Simulation summary

| Formula | Space group | System | Theory | Remark | ω_max(Γ) [cm⁻¹] | measured |
|---|---|---|---|---|---|---|
| CsCl-type TiRu | - | (110)-plane biaxial strain: +1.6%, cell clamped out of plane | SevenNet-l3i5 (machine-learned potential) | without LO-TO splitting | 135 | - |
| ZnAg3 intermetallic | Cmmm | lattice fixed to that of AuAg3 | DFT-PBE | without LO-TO splitting | 159 | - |
| Sc2BiFeO6 (scandium bismuth iron oxide) | R3 | - | PET-OMat-S (machine-learned potential) | without LO-TO splitting | 616 | - |
| Ta4Ti2C3N3 | P-62m | - | SevenNet-l3i5 (machine-learned potential) | without LO-TO splitting | 717 | - |
| HfZr3Se8 | P-3m1 | -0.8% biaxial strain in the (0001) plane | GFN1-xTB (tight binding) | doubtful: it relaxed to a cell whose proportions differ from the given one's by over 8%; without LO-TO splitting | 222 | - |
| IrCoNiSi6 (iridium cobalt nickel silicide) | Imm2 | - | SevenNet-l3i5 (machine-learned potential) | without LO-TO splitting | 357 | - |
| PbZrO2Se | P4/mmm | - | DFT-PBEsol | without LO-TO splitting | 395 | - |
| HfTa3C2N2 | P3m1 | - | SevenNet-l3i5 (machine-learned potential) | without LO-TO splitting | 484 | - |
| GaAl2BN4 | P3m1 | - | DFT-PBEsol | without LO-TO splitting | 1093 | - |
| gamma-InSe | R3m | -2% uniaxial strain along [0001] | PBE+D3(BJ) | without LO-TO splitting | 222 | unstrained InSe (gamma (layered), R3m): highest zone-centre phonon = 227 cm⁻¹ (Raman) |
| TiSi2O6 | C2 | - | DFT-PBEsol | without LO-TO splitting | 1093 | - |
| LaYCu2Sb4 (lanthanum yttrium copper antimonide) | P4mm | - | SevenNet-l3i5 (machine-learned potential) | without LO-TO splitting | 145 | - |